First-principles data

Crystal & Space group & System & Theory & Remark & Result & measured \\
\hline
SnGeTe2 & R-3m & +4.5% shear strain between [1-100] and [0001] & PET-OMAD-S (machine-learned potential) & - & total energy per atom referenced to zero strain 8.985 meV per atom; stress in shear 2.287 GPa & - \\
Ge5Si9 & R3m, no. 160 & -1.5% uniaxial strain along [0001] & GFN1-xTB (tight binding) & doubtful: the gap is so narrow that the bands may be inverted & hole effective mass (harmonic mean over directions) 0.215 mₑ & - \\
calcium niobium tin oxide (Ca2NbSnO6) & P4/mmm, no. 123 & - & SevenNet-0 (machine-learned potential) & - & lowest zone-center optical phonon frequency (negative if imaginary) -125.3 cm⁻¹ & - \\
ordered Hf1.5Ti1.5C2 & P3m1, no. 156 & at 12 GPa & r2SCAN & - & near-Fermi-level density of states (DOS, window half-width ≈ 0.2 eV) 0.361 states/eV per atom & - \\
hafnium tungsten niobium nitride (HfWNb2N4) & P2/m, no. 10 & - & PET-OMat-S (machine-learned potential) & - & lowest zone-center optical phonon frequency (negative if imaginary) -242.5 cm⁻¹ & - \\
Ga2AlNAs2 & Imm2, no. 44 & - & PBE+D4 & - & heat of formation -0.3 eV/atom & - \\
YScBN3 & Imm2 & - & PET-OMat-S (machine-learned potential) & - & heat of formation -0.8 eV/atom & - \\
ordered Si0.5Ge0.5 & R3m, no. 160 & +0.5% biaxial strain in the (0001) plane & PBEsol & - & out-of-plane strain normal to (0001) -0.206 % & - \\
double perovskite Cs2NaScCl6 & Fm-3m & - & PET-MAD-S 1.6 (machine-learned potential) & - & polycrystalline longitudinal sound velocity 3.687 km/s; speed of sound (shear waves, polycrystal) 2.193 km/s; Debye temperature from elastic constants 235.6 K & - \\
HfTiO4 & Pmmm & +4.5% shear strain between [100] and [010] & PBE & - & hole effective mass (harmonic mean over directions) 2.455 mₑ; total energy per atom referenced to zero strain 7.945 meV per atom; stress in shear 4.812 GPa & - \\
palladium tantalum niobium selenide (PdTaNbSe6) & - & freestanding sheet & PBE & - & near-Fermi-level density of states (DOS, window half-width ≈ 0.2 eV) 0.163 states/eV per atom & - \\
Co3Pd & C2/m & -1.5% biaxial strain in the (001) plane & PBEsol & - & longest Co bond length in the first coordination shell 2.643 angstrom & - \\
WC-type TaC & P-6m2 & - & PBE & - & single-crystal elastic constant C13 132.4 GPa; single-crystal elastic constant C33 767.5 GPa; single-crystal elastic constant C44 72.47 GPa; νH 0.300; polycrystalline longitudinal sound velocity 5.858 km/s; speed of sound (shear waves, polycrystal) 3.132 km/s & TaC (face centered cubic, Fm-3m): Poisson's ratio = 0.24 \\
lead zinc iodide (Pb2ZnI6) & P3m1, no. 156 & on the lattice of Pb2CdI6 & HSE06@PBE & - & calculated minimum direct band gap 2.304 eV & - \\
Mn6IrNi & P4/mmm & - & PBE & - & net spin moment 0.1 μB per atom & - \\
Li2TiSiO5 & P4/nmm & +1.5% biaxial strain in the (001) plane, other dimensions held & HSEsol & - & calculated minimum direct band gap 5.389 eV & - \\
Pb2ZrTiO6 & P4/mmm & - & LDA+U & - & calculated band-gap energy 2.1 eV & - \\
Sr2TiRuO6 & P4/mmm & -1.5% biaxial strain in the (001) plane & PET-OMat-S (machine-learned potential) & - & average volume per atom 12 Å^3/atom & - \\
MnGeO4 & Cmmm & -1% biaxial strain in the (001) plane & PBE & - & average electron effective mass 0.46 mₑ & - \\
CoNiAl2 intermetallic & Pm, no. 6 & +0.8% biaxial strain in the (001) plane & PET-OMat-S (machine-learned potential) & - & total energy per atom referenced to zero strain 1.470 meV per atom; average in-plane stress (tensile positive) 2.302 GPa & - \\
barium manganese arsenide & I4/mmm, no. 139 & +1% biaxial strain in the (110) plane & SevenNet-0 (machine-learned potential) & - & average volume per atom 21 Å^3/atom & - \\
rock-salt lead(II) selenide & Fm-3m, no. 225 & +1% biaxial strain in the (111) plane & GFN1-xTB (tight binding) & - & total energy per atom referenced to zero strain 1.413 meV per atom; average in-plane stress (tensile positive) 0.880 GPa & - \\
ordered Mg0.25Zn0.75O & Cm, no. 8 & - & HSEsol & - & calculated band-gap energy 2.9 eV & Mg0.25Zn0.75O (alloy, wurtzite, P63mc): band gap = 3.8 eV (film, 300 K, optical absorption) \\
strontium digallide & P6/mmm, no. 191 & +1.6% uniaxial strain along [1-100], other dimensions held & PBEsol & - & ⟨dNN⟩ 2.816 angstrom; distance from gallium to the closest atom in its first coordination shell 2.507 angstrom; longest Ga bond length in the first coordination shell 2.521 angstrom & - \\
Al2SbAs & P-4m2 & - & RPBE & - & compression modulus 54 GPa & - \\
In5BN6 & P31m, no. 157 & - & GFN1-xTB (tight binding) & without LO-TO splitting & top zone-centre optical mode 739 cm⁻¹ & - \\
hafnium zirconium tantalum silicide (HfZr2TaSi4) & Pmmm, no. 47 & - & PBEsol & - & near-Fermi-level density of states (DOS, window half-width ≈ 0.2 eV) 0.499 states/eV per atom & - \\
wurtzite GaN & P63mc & - & GFN1-xTB (tight binding) & - & shear modulus (VRH average) 52.91 GPa; VRH-averaged elastic modulus E 134.4 GPa; single-crystal elastic constant C11 175.7 GPa; single-crystal elastic constant C12 64.47 GPa; single-crystal elastic constant C13 49.38 GPa; single-crystal elastic constant C33 201.1 GPa & shear modulus = 118 GPa, Young's modulus = 294 GPa, C11 = 391 GPa (wurtzite), C12 = 145 GPa (298 K), C13 = 106 GPa (single crystal, 300 K), C33 = 398 GPa (wurtzite) \\
lithium indium iron oxide (Li2InFeO4) & I-4m2, no. 119 & +2.4% shear strain between [100] and [001] & SevenNet-0 (machine-learned potential) & - & total energy per atom referenced to zero strain 1.221 meV per atom; stress in shear 1.571 GPa & - \\
Ru7Pt intermetallic & P4/mmm, no. 123 & - & WC & - & near-Fermi-level density of states (DOS, window half-width ≈ 0.2 eV) 1.991 states/eV per atom; max. atomic spin moment ms 0.001 μ_B & - \\
lead fluosilicate & R-3, no. 148 & +1% biaxial strain in the (10-10) plane, other dimensions held & LDA & - & calculated minimum direct band gap 5.714 eV & - \\
NaLaTi2O6 & I-42m & -1.2% biaxial strain in the (001) plane & MS2 & - & average volume per atom 11 Å^3/atom & - \\